Calculations on BCo$_{6}$P$_{2}$ (#189) with DFT (r2SCAN) yield a formation energy of -0.27 eV/atom. With DFT (r2SCAN), we obtain for Be$_{3}$NiTc$_{2}$ (#194) a formation energy of -0.40 eV/atom. Calculations on CaGa2Se4 (Cc) with hybrid DFT (HSE06) yield a calculated minimum vertical gap between the valence and conduction bands of 3.09 eV. With hybrid DFT (HSE06), we obtain for C$_{2}$K$_{2}$Pt (#164) a calculated minimum vertical gap between the valence and conduction bands of 1.66 eV. Calculations on TlLuSe2 (P63/mmc) with r2SCAN+rVV10 yield a cell volume per atom of 27.4 Å³/atom. With DFT (r2SCAN), we obtain for Ag$_{2}$Se$_{3}$Zr (#12) a cell volume per atom of 22.6 Å³/atom. With r2SCAN+rVV10, we obtain for F$_{2}$H$_{2}$Na$_{2}$O$_{10}$S$_{3}$ (#1) a calculated minimum vertical gap between the valence and conduction bands of 6.38 eV. Calculations on Al$_{5}$IrOsRe$_{3}$ (#99) with DFT (r2SCAN) yield a density of 12.83 g/cm3, a cohesive energy (E$_{coh}$) of 6.05 eV/atom and a total DOS at the Fermi energy of 0.41 per eV per atom. Calculations on RbNa2ScF6 (P31c) with DFT (r2SCAN) yield a density of 3.20 g/cm3 and a cohesive energy (E$_{coh}$) of 4.71 eV/atom. With GW (G0W0@HSE06), we obtain for Cs$_{2}$I$_{6}$PbSn (#225) (start: HSE06) a calculated band-gap energy of 1.68 eV. Experimentally, Cs2I6PbSn (alloy, Pnma) has a band gap of 1.35 eV (film, optical absorption onset). Calculations on elpasolite Br$_{6}$Cs$_{2}$NaY (#225) with r2SCAN+rVV10, harmonic yield a lowest zone-centre optical mode frequency calculated with r2SCAN (negative if imaginary) of -13 cm^-1, a highest optical phonon frequency at the Gamma point calculated with r2SCAN without LO/TO splitting of 207 cm^-1, a lowest cell-doubling phonon frequency (r2SCAN, negative if imaginary) of -10 cm^-1, a largest imaginary phonon frequency (r2SCAN, given as negative, 0 if none) of -13 cm^-1 and a highest phonon frequency calculated with r2SCAN of 237 cm^-1. Calculations on AgAuCl$_{6}$Cs$_{2}$ (#2) with r2SCAN+rVV10 yield a formation energy of -1.31 eV/atom.